Calculated properties

ZrGeTe [P4/nmm] by DFT-r2SCAN -> bulk modulus 40 GPa
omega-phase Zr, (11-20) surface, slab: large by RPBE -> adsorption energy of H by RPBE -0.969 eV
hexagonal Zr4GaC2 [P63/mmc, no. 194], (10-11) surface by DFT-r2SCAN -> work function 3.31 eV
tetragonal CaBe2N2 [I4/mcm, no. 140] by DFT-r2SCAN -> energy of formation -1.27 eV per atom
wurtzite GaAs by r2SCAN+rVV10 -> volume 22.5 Å³ per atom [observed: GaAs (F-43m): volume = 22.59 Å³/atom (diffraction)]
trigonal MgZnO2 [P3m1, no. 156], neutral V(Zn) defect, at the Zn-rich extreme by r2SCAN+rVV10 -> defect formation energy 6.55 eV
monoclinic LaAsO4 [P21/c, no. 14], (1 1 -1) surface by r2SCAN+rVV10 -> surface energy 0.90 J/m²
orthorhombic ScRuP [Pnma, no. 62], H(i) defect by DFT-r2SCAN -> binding energy of one added H atom -0.04 eV, volume that one added H atom takes up 2.1 Å³, change of the cell's net moment with one H atom added 0.00 μB